First-principles data

Mg$_{5}$Li$_{4}$O$_{7}$ in P$\bar{3}$m1, trigonal by r²SCAN -> volume 8.7 Å³ per atom
BaLiH$_{3}$ in Pm$\bar{3}$m, cubic by QSGW with the vertex -> band gap by QSGW with the vertex 4.32 eV, least direct gap by QSGW with the vertex 4.72 eV
H-Si-S-Si(O)-OCH$_{3}$ dimer structure at an applied strain of +1% by GGA-PBE -> strain and crowding energy 0.71 eV per dimer, ionisation energy 4.25 eV
Be$_{2}$Ta$_{3}$ in P4/mbm, tetragonal by r²SCAN -> energy of formation -0.20 eV per atom
BIBO (BiB$_{3}$O$_{6}$) by HSE -> calculated band gap 5.29 eV [experiment: band gap 4.55 eV (single crystal)]
Zn-based ZIF bearing H at ring positions 2, 4 and 5 by PBE-D4 -> stiffness under even strain 5.56 GPa, static permittivity 1.94, largest sphere that fits 12.3 Å
AcInGe in P3m1 by r²SCAN -> density 7.76 g/cm³, cohesive energy 3.97 eV/atom, states at Fermi level 0.154 per eV per atom
Sr2PdPt in Fm-3m by GGA-PBE -> energy of formation -0.64 eV per atom
Cu$_{5}$Ca in P6/mmm, hexagonal, H interstitial ($\mathrm{H_{i}}$) by r²SCAN -> binding energy of one added H atom -0.02 eV, volume that one added H atom takes up 3.3 Å³, change of the cell's net moment with one H atom added 0.00 μB
Be$_{3}$BaSe$_{4}$ in C2/m, monoclinic by r2SCAN+rVV10 -> calculated least direct gap 3.19 eV
CaBaLi$_{2}$H$_{6}$ in Cm, monoclinic by GGA-PBEsol -> energy of formation -0.54 eV per atom
alpha-PbO$_{2}$ by optB86b-vdW -> energy of formation -0.93 eV per atom [experiment: formation enthalpy -63.2 kcal/mol (α, 298 K)]